DFT results

Task: estimate the PBEsol result for Mn2FeSn (No. 216) (remark: doubtful).
Answer: lattice constant a 5.924 Å

Task: estimate the r2SCAN result for a Sn_Si center in LaScRhSi2 (No. 119) (1 in 10).
Answer: lattice constant a 4.228 Å, lattice constant c 11.23 Å, mean distance from the doped site to its 5 nearest neighbours 2.767 Å and change in volume per atom 2.495 %

Task: estimate the r2SCAN result for Ag substituting for Rh in MgRh2In (Fm-3m) (1 in 16).
Answer: lattice constant a 6.315 Å, mean distance from the doped site to its 8 nearest neighbours 2.797 Å and change in volume per atom 0.889 %

Q: What does r2SCAN give for Ti2IrO5 (No. 12)?
A: The lattice constant a is 9.803 Å, the lattice constant b is 3.954 Å, the lattice constant c is 9.757 Å, the density is 6.462 g/cm³, the mean distance to the nearest neighbour is 1.951 Å and the β of the conventional cell is 90.37 °.

Q: What does r2SCAN give for Mg2NbPd3 (P4/mmm)?
A: The lattice constant a is 2.943 Å, the lattice constant c is 10.90 Å, the density is 8.101 g/cm³, the mean distance to the nearest neighbour is 2.746 Å and the shortest distance between two atoms is 2.725 Å.

Q: What does PBEsol give for a Ta_U center in Ba2UMnO6 (No. 225) (1 in 4)?
A: The lattice constant a is 8.255 Å, the mean distance from the doped site to its 6 nearest neighbours is 1.984 Å and the change in volume per atom is -3.663 %.

Q: What does r2SCAN give for a Cl_O center (site 5 of 6) in K2Cu3Se4O12 (No. 2) (1 in 24)?
A: The lattice constant a is 5.502 Å, the lattice constant b is 7.451 Å, the lattice constant c is 8.488 Å, the mean distance from the doped site to its nearest neighbour is 2.316 Å and the change in volume per atom is 6.080 %.

Q: What does r2SCAN give for a Rb_Ba center in BaAgSeF (No. 129) (1 in 8)?
A: The lattice constant a is 4.361 Å, the lattice constant c is 9.560 Å, the mean distance from the doped site to its 4 nearest neighbours is 2.794 Å and the change in volume per atom is 1.131 %.

Q: What does r2SCAN give for a Te_Cr center in C40 chromium disilicide (No. 180) (8.33% Te)?
A: The lattice constant a is 4.460 Å, the lattice constant c is 6.378 Å, the mean distance from the doped site to its 10 nearest neighbours is 2.680 Å and the change in volume per atom is 5.445 %.

Q: What does r2SCAN give for a Cu_Zn center (4-fold site) in KZn4P3 (No. 166) (1 in 16)?
A: The lattice constant a is 4.004 Å, the lattice constant c is 33.99 Å, the mean distance from the doped site to its 4 nearest neighbours is 2.473 Å and the change in volume per atom is -1.255 %.

Q: What does r2SCAN give for La substituting for Ra in RaAs3 (C2/m) (1 in 8)?
A: The lattice constant a is 10.36 Å, the lattice constant b is 7.898 Å, the lattice constant c is 6.153 Å, the mean distance from the doped site to its 10 nearest neighbours is 3.380 Å and the change in volume per atom is -2.861 %.

Q: What does r2SCAN give for a Mn_Ti center in TiNbSi2As2 (No. 99) (1 in 4)?
A: The lattice constant a is 3.476 Å, the lattice constant c is 7.851 Å, the mean distance from the doped site to its 9 nearest neighbours is 2.638 Å and the change in volume per atom is -0.726 %.

Q: What does r2SCAN give for Mg2Ag3In (No. 164)?
A: The lattice constant a is 4.715 Å, the lattice constant c is 5.761 Å, the density is 7.293 g/cm³, the mean distance to the nearest neighbour is 2.852 Å and the shortest distance between two atoms is 2.838 Å.

Task: estimate the r2SCAN result for a Ni_Ir center in L12 TiIr3 (No. 221) (1 in 24).
Answer: lattice constant a 3.842 Å, mean distance from the doped site to its 12 nearest neighbours 2.698 Å and change in volume per atom -0.683 %

Q: What does r2SCAN give for Ge substituting for Co in CuCoGaO4 (Imma) (1 in 4) (remark: not the ground state)?
A: The lattice constant a is 5.785 Å, the lattice constant b is 5.873 Å, the lattice constant c is 8.419 Å, the mean distance from the doped site to its 4 nearest neighbours is 1.782 Å and the change in volume per atom is 0.528 %.

Q: What does r2SCAN give for TiAuZnGa (No. 47)?
A: The lattice constant a is 3.888 Å, the lattice constant b is 3.918 Å and the lattice constant c is 4.104 Å.

Q: What does r2SCAN give for Pt substituting for Al in Ti2AlC MAX phase (P63/mmc) (1 in 8)?
A: The lattice constant a is 3.043 Å, the lattice constant c is 13.73 Å, the mean distance from the doped site to its 12 nearest neighbours is 2.950 Å and the change in volume per atom is -0.661 %.

Task: estimate the r2SCAN result for AgSAsO (P21).
Answer: lattice constant a 6.338 Å, lattice constant b 4.580 Å and lattice constant c 11.52 Å

Task: estimate the r2SCAN result for MoRh (No. 123).
Answer: lattice constant a 2.728 Å, lattice constant c 3.891 Å, density 11.40 g/cm³, mean distance to the nearest neighbour 2.728 Å and shortest distance between two atoms 2.728 Å

Task: estimate the r2SCAN result for Ga substituting for Sn in Pd2Sn (Pnma) (1 in 8).
Answer: lattice constant a 5.715 Å, lattice constant b 4.277 Å, lattice constant c 8.123 Å, mean distance from the doped site to its 10 nearest neighbours 2.727 Å and change in volume per atom -1.537 %

Q: What does HSE06 give for a P_Se center (next to 2 Mg and 2 Zn) in Mg3Zn3S4Se2 (No. 8) (1 in 6)?
A: The lattice constant a is 14.77 Å, the lattice constant b is 3.939 Å, the lattice constant c is 9.529 Å, the mean distance from the doped site to its 4 nearest neighbours is 2.470 Å and the change in volume per atom is -0.354 %.

Task: estimate the r2SCAN result for Cd substituting for Ag (site 1 of 3) in Ag5Cu4 (R3) (1 in 20).
Answer: lattice constant a 4.827 Å, lattice constant c 19.97 Å, mean distance from the doped site to its 12 nearest neighbours 2.801 Å and change in volume per atom 0.490 %

Q: What does r2SCAN give for W2ReO9 (No. 65)?
A: The lattice constant a is 7.407 Å, the lattice constant b is 12.75 Å and the lattice constant c is 3.792 Å.

Q: What does r²SCAN+rVV10 give for a Ti_Ge center in hexagonal GST-147 (1 in 4)?
A: The lattice constant a is 4.274 Å, the lattice constant c is 24.01 Å, the mean distance from the doped site to its 6 nearest neighbours is 2.882 Å and the change in volume per atom is -0.246 %.

Q: What does r2SCAN give for ScZrPd6 (No. 123)?
A: The lattice constant a is 3.992 Å and the lattice constant c is 7.975 Å.

Q: What does r2SCAN give for Ti6CSb2 (P-62m)?
A: The lattice constant a is 6.983 Å and the lattice constant c is 3.441 Å.

Task: estimate the r2SCAN result for LaNiIn (No. 189).
Answer: lattice constant a 7.515 Å, lattice constant c 4.110 Å, density 7.743 g/cm³, mean distance to the nearest neighbour 2.881 Å and shortest distance between two atoms 2.732 Å
Experimentally, LaNiIn (P-62m) has a = 7.591, c = 4.05 Å.

Q: What does r2SCAN give for CsNaPbF6 (No. 149)?
A: The lattice constant a is 5.921 Å and the lattice constant c is 6.329 Å.

Q: What does PBEsol give for a Zn_Al center in Co4PtNiAl2 (No. 12) (1 in 8)?
A: The lattice constant a is 8.148 Å, the lattice constant b is 3.580 Å, the lattice constant c is 7.101 Å, the mean distance from the doped site to its 12 nearest neighbours is 2.545 Å and the change in volume per atom is 0.052 %.

Task: estimate the r2SCAN result for nickel cobaltite (No. 74).
Answer: lattice constant a 5.672 Å, lattice constant b 5.673 Å and lattice constant c 8.262 Å

Task: estimate the r2SCAN result for Fe2Co3Pd3 (P-4m2).
Answer: lattice constant a 3.742 Å and lattice constant c 7.329 Å

Q: What does r2SCAN give for HfNiGe (P63mc)?
A: The lattice constant a is 4.064 Å, the lattice constant c is 6.470 Å, the density is 11.12 g/cm³, the mean distance to the nearest neighbour is 2.484 Å and the shortest distance between two atoms is 2.437 Å.